Crystal & Space group & Theory & Result & expt. \\
\hline
Cs2KPuBr6 & Fm-3m & r2SCAN+rVV10 & electron density of states mass 17 m_e; effective density of conduction states at 300 K 1.7e+21 per cm³; distance to the next conduction band of its spin 0.00 eV; distance to the conduction bottom of the other spin 1.67 eV; hole density of states mass 21 m_e; effective density of valence states at 300 K 2.4e+21 per cm³ & - \\
Sn4SbTe7 & P-3m1 & r2SCAN+rVV10 & colour CIELAB (L*) 80; colour CIELAB (a*) 1; colour CIELAB (b*) 0.00; colour CIELAB (C*) 1 & - \\
CoRu5Ir6 & Immm & r2SCAN & mean Bader charge (Co) 0.49 e; mean Bader charge (Ru) 0.26 e; mean Bader charge (Ir) -0.30 e & - \\
strontium copper tungstate & I4/m & HSE06 & sizes of the largest moments within atomic spheres (Cu) 0.77 μB & ordered moment 0.57 μB (for Cu, 3 K, high-flux neutron powder diffraction) \\
Pt5AuSi & P4/mmm & r2SCAN & shear modulus 58.0 GPa; Young's modulus 160 GPa; Poisson ratio 0.38; density 18.1 g/cm³; hydrostatic bulk modulus 227 GPa; universal anisotropy index 1.2 & - \\
rock-salt yttrium monoselenide & Fm-3m & r2SCAN & plasma frequency 6.52 eV; rms Fermi velocity 8.77 ×10⁵ m/s; resistivity times mean free path 10.7 ×10⁻¹⁶ Ω m² & - \\
PdAuZnAl & P4mm & r2SCAN & width of hyperbolic range 0.00 eV; mean interband ε2 from 800 to 2500 nm 16 & - \\
Rb2(PF6)Cl & C2/m & r2SCAN shifted to the HSE06 gap & refractive index at 589 nm (perpendicular to the ab plane) 1.44; refractive index at 589 nm (along b) 1.46; refractive index at 589 nm (along a) 1.46 & - \\
MgIn6Br8 & R-3 & r2SCAN+rVV10 & computed least direct gap 2.67 eV & - \\
Y4NiTe3 & Cmmm & r2SCAN+rVV10 & elastic constant (C44) 24.4 GPa; elastic constant (C55) 61.5 GPa; elastic constant (C66) 28.1 GPa & - \\
LiCaAs & Pnma & r2SCAN & mean Bader charge (Li) 0.85 e; mean Bader charge (Ca) 1.40 e; mean Bader charge (As) -2.25 e & - \\
Nb2IrAu & P4/mmm & r2SCAN & absorption of a small sphere in water (400 to 700 nm) 12 μm²/μm³; absorption of a small sphere in water (700 to 1350 nm) 3.9 μm²/μm³ & - \\
CoNiPt & P21/m & r2SCAN & formation energy -0.03 eV per atom & - \\
Ti2Rh & Cmcm & r2SCAN & resistivity times mean free path along worst axis 22.5 ×10⁻¹⁶ Ω m²; spin polarisation of current -2 % & - \\
Ag7Au3 & C2/m & r2SCAN & nearest neighbours (Ag–Ag) 2.89 Å; nearest neighbours (Ag–Au) 2.89 Å & - \\
La4Sn2O & P21/m & r2SCAN & mean Bader basin volume (La) 26.8 Å³; mean Bader basin volume (Sn) 46.5 Å³; mean Bader basin volume (O) 13.8 Å³ & - \\